tetragonal ordered Zr₀.₇₅Ti₀.₂₅N (P4/mmm, No. 123), hafnium substitutional on zirconium (site 1 of 2), +0.75% (001) epitaxial strain, dopant fraction 1/12 by PET-MAD-S 1.6 (machine-learned potential) => substitution energy 0.03 eV
ThGeO4 (I41/a) by GGA-PBEsol => volume 12.6 Å³ per atom [experiment: ThGeO4 (I41/amd): volume = 14.24 Å³/atom (diffraction)]
orthorhombic WPt intermetallic (Pmma, No. 51), (001)-oriented surface, slab thickness = 10.0 Å by EAM (force field) => surface energy 1.92 J/m²
Ag, (10-10) film, about 7 Å thick, with Al for the outermost Ag by WC => work function 4.54 eV
trigonal ordered CdBeS₁.₅Te₀.₅ (P3m1, No. 156), (11-20)-oriented surface, slab thickness = 3.9 Å by GGA-PBE => mean distance to the nearest neighbour 2.230 Å, distance between the film's outermost nuclei 3.466 Å, shortest distance between two atoms 2.014 Å
monoclinic ordered Zn₀.₅Cd₀.₅S₀.₅Se₀.₃₇₅Te₀.₁₂₅ (Pm, No. 6) by GGA-PBEsol => hole mass (harmonic mean over directions) 0.240 m_e
monoclinic ordered Sb₂S₁.₅Se₁.₅ (P2/m, No. 10), isolated sheet, layer count 1 by HSE06@PBE => ionization potential 5.73 eV
MnP-type PdSi (Pnma) by GGA-PBEsol => density of states within about 0.4 eV of the Fermi level 0.285 states/eV per atom